Simulation summary

In the lab, ZrO2 (P42/nmc) shows a density of 6.1 g/cm³ (tetragonal, theoretical density). In the lab, ZrO2 (phase not stated) shows a cohesive energy of 7.7 eV per atom (heat of atomization, solid oxide). When t-zirconium dioxide is calculated with DFT-r2SCAN, the theoretical density is 6.04 g cm⁻³, the formation energy with respect to competing phases is 27 meV per atom and the cohesive energy E<sub>c</sub> is 7.51 eV/atom.
When Ni3In2Bi [P6/mmm] is calculated with DFT-r2SCAN, the E<sub>f</sub> is -0.07 eV/atom.
When PdK<sub>2</sub>Te<sub>2</sub> [Immm] is calculated with r2SCAN+rVV10, the theoretical density is 4.58 g cm⁻³, the formation energy with respect to competing phases is -32 meV per atom and the cohesive energy E<sub>c</sub> is 3.19 eV/atom.
We ran DFT-r2SCAN on Pt<sub>3</sub>Li<sub>3</sub>H<sub>4</sub> [P2/m] and found that its mean atomic volume is 9.3 Å^3/atom.
We ran DFT-r2SCAN on Pd2Te [Fm-3m] and found that its mean atomic volume is 20.1 Å^3/atom.
We ran r2SCAN+rVV10 on NaTe<sub>3</sub> [P4/nmm] and found that its lowest principal plasma energy is 0.26 eV, its solar absorption efficiency of a flat surface is 30 %, its quasi-static Q<sub>LSPR</sub> (−ε<sub>1</sub>/ε<sub>2</sub>) at 633 nm is 0.00 and its reflectance at 633 nm is 73 %.
When Al<sub>2</sub>BiTe<sub>2</sub> [P-3m1] is calculated with r2SCAN+D4, the theoretical density is 5.18 g cm⁻³.
When Cd<sub>2</sub>BaI<sub>2</sub>Br<sub>4</sub> [I4/mmm] is calculated with r2SCAN+rVV10, the theoretical density is 5.18 g cm⁻³, the formation energy with respect to competing phases is 180 meV per atom and the cohesive energy E<sub>c</sub> is 2.78 eV/atom.
When InHgTlTe<sub>4</sub> [I-4] is calculated with DFT-r2SCAN, the net magnetization is 0.00 Bohr magnetons per atom.
When Be<sub>3</sub>SrO<sub>4</sub> [P-62c] is calculated with DFT-r2SCAN, the hole effective mass in the heaviest direction is 3.23 m_0, the VB1–VB2 splitting at the VBM is 0.00 eV, the minimum CB to CB+1 separation ΔE<sub>min</sub> around the CBM is 0.57 eV, the minimum splitting between the top two valence bands near the VBM is 0.00 eV, the magnitude of the exchange splitting of the conduction band edge is 0.00 eV and the absolute VBM offset between spin channels is 0.00 eV.
When YB<sub>3</sub>O<sub>6</sub> (yttrium metaborate) [P-6m2] is calculated with DFT-r2SCAN, the mean atomic volume is 15.8 Å^3/atom.
When half-Heusler NiMgSb (wavelength: 633, thickness: 200) is calculated with DFT-PBEsol, the lowest principal plasma energy is 5.90 eV, the reflectance at 633 nm is 32 %, the quasi-static Q<sub>LSPR</sub> (−ε<sub>1</sub>/ε<sub>2</sub>) at 633 nm is 0.00, the CIELAB lightness is 57, the a* is 12 and the colour coordinate b* is -28.
We ran DFT-r2SCAN on PdCs<sub>2</sub>Cl<sub>4</sub>F [Amm2] and found that its maximum zone-center phonon frequency without the nonanalytic correction is 459 1/cm.
When tetragonal lanthanum oxychloride is calculated with DFT-r2SCAN, the maximum zone-center phonon frequency without the nonanalytic correction is 464 1/cm, the position of the strongest Raman peak between 120 and 400 cm⁻¹ is 318 1/cm, the Raman efficiency of the most intense line between 120 and 400 cm⁻¹ is 145.1 10⁻⁹ per cm and steradian, the total Raman efficiency S<sub>tot</sub> in the 120–400 cm⁻¹ window without LO lines is 259.0 10⁻⁹ per cm and steradian and the fraction of the full spectrum's integrated Raman intensity due to the strongest line from 120 to 400 cm⁻¹ is 33 %.
When GaRbGe<sub>2</sub>O<sub>6</sub> [Fdd2] is calculated with DFT-r2SCAN, the net magnetization is 0.00 Bohr magnetons per atom.
We ran r2SCAN, of the electrons alone, at long wavelengths on SrGa<sub>2</sub>Se<sub>4</sub> (strontium selenogallate) [I422] and found that its birefringence magnitude is 0.321 and its refractive index is 2.427.
We ran DFT-HSE06 on MgSb2O4 [P21/c] and found that its calculated smallest direct gap is 3.43 eV.
In experiments on Sm4O4Se3 (Amm2), the band gap is 1.9 eV (diffuse reflectance). When Sm4O4Se3 [Amm2] is calculated with DFT-HSE06 (remark: 4f levels left out), the calculated smallest direct gap is 2.18 eV.
When MoZnBa<sub>2</sub>O<sub>6</sub> [P-3m1] is calculated with a calculation of effective masses (r2SCAN on HSE06's structure, without spin-orbit coupling), the hole effective mass in the lightest direction is 5.33 m_0, the hole effective mass in the heaviest direction is 8.00 m_0, the VB1–VB2 splitting at the VBM is 0.28 eV, the minimum CB to CB+1 separation ΔE<sub>min</sub> around the CBM is 0.29 eV and the minimum splitting between the top two valence bands near the VBM is 0.00 eV.
When NbTa<sub>2</sub>N<sub>5</sub> [Cmcm] is calculated with DFT-r2SCAN, the theoretical density is 8.52 g cm⁻³ and the cohesive energy E<sub>c</sub> is 6.99 eV/atom.
When Os2VGa [I4/mmm] is calculated with DFT-r2SCAN, the net magnetization is 0.00 Bohr magnetons per atom.
We ran DFT-HSE06 on GaAgCs<sub>4</sub>Te<sub>4</sub> [I222] and found that its calculated smallest direct gap is 2.55 eV.
We ran DFT-r2SCAN on In<sub>2</sub>MgLi<sub>2</sub> [R-3m] and found that its net magnetization is 0.00 Bohr magnetons per atom.
When Cu2PtBr6 [R-3] is calculated with r2SCAN+rVV10, the mean atomic volume is 25.0 Å^3/atom.